Simulation summary

According to mTASK, Cs2TlInI4 (#10) has a theoretical band gap of 4.72 eV.
At the DFT (LDA) level, TaSiC2 (#31) shows a density of electronic states g(E) within roughly 0.2 eV on either side of the Fermi level of 0.387 states/eV per atom.
At the DFT-PBEsol level, Ti3Ge (#221) shows a density of electronic states g(E) within roughly 0.2 eV on either side of the Fermi level of 1.263 states/eV per atom, a G_VRH of 45.61 GPa, a Hill-averaged Young's modulus of 123.0 GPa, a polarization-averaged intraband plasma energy of 3.789 eV, a ρ0λ averaged over transport directions of 10.55 10⁻¹⁶ Ω m² and a Hill-averaged Poisson ratio of 0.348.
According to WC, D022 VPt3 (I4/mmm) has a density of electronic states g(E) within roughly 0.2 eV on either side of the Fermi level of 0.936 states/eV per atom, a mean Fermi speed of 3.075 10⁵ m/s, an electron spin polarization in an energy window around EF of 29.12 % and a largest on-site spin moment of 0.574 μ_B. As measured, VPt3 (phase not stated) has an ordered moment of 1 μB (for V, 1.7 K, atomically ordered).
According to r2SCANh, KAuSe (Cmcm) has a theoretical minimum vertical band gap of 3.098 eV.
According to DFT-r2SCAN, SnSiO4 (#47) has a V/N of 10.0 A^3/atom.
According to PBEsol+D4, zinc blende MgS has a V/N of 22.2 A^3/atom. In the lab, MgS (Fm-3m) shows a volume of 17.61 Å³/atom (diffraction).
According to DFT-PBEsol, InTaF6 (#166) (remark: doubtful: two programs disagree under PBEsol) has a transverse wave speed cT in a polycrystalline solid of 0.995 km s⁻¹ and a θD from elastic constants of 129.7 K.
According to DFT (LDA), PbGe5 (#156) has a c33 of 126.8 GPa, a c44 of 36.09 GPa, a Hill-averaged Poisson ratio of 0.236, a longitudinal sound velocity vl (polycrystalline) of 4.165 km s⁻¹, a transverse wave speed cT in a polycrystalline solid of 2.448 km s⁻¹ and a θD from elastic constants of 279.0 K.
At the DFT-r2SCAN level, Ba2TiMnSe6 (#164) (+2.25% (0001) biaxial strain) (remark: not the ground state) shows a net magnetic moment μ of 0.30 μB/atom.
At the DFT (LDA) level, Cs2HgIBr3 (Immm) shows a bulk elastic modulus of 21 GPa.
According to WC, Hf2PdPt3 (#99) (in the unit cell of Hf2PdAu3) has a density of electronic states g(E) within roughly 0.2 eV on either side of the Fermi level of 0.564 states/eV per atom.
At the DFT-r2SCAN level, Sc2SnO (R-3m) shows an enthalpy of formation of -1.82 eV atom⁻¹.
At the r2SCAN+rVV10 level, Ga5NP4 (#44) shows a theoretical minimum vertical band gap of 0.649 eV.
At the DFT (LDA) level, Sn2PtSe6 (#162) (biaxially strained by +1.5% in the (0001) plane, cell otherwise fixed) shows a strain energy of 5.087 meV atom⁻¹ and a ⟨σ∥⟩ (tension positive) of 2.252 GPa.
At the MACE-MPA-0+D3(BJ) (machine-learned potential) level, Y3Sc2InN6 (#12) (+2.4% uniaxial strain parallel to [010]) shows a strain energy of 6.794 meV atom⁻¹ and a uniaxial normal stress (compression negative) of 6.563 GPa.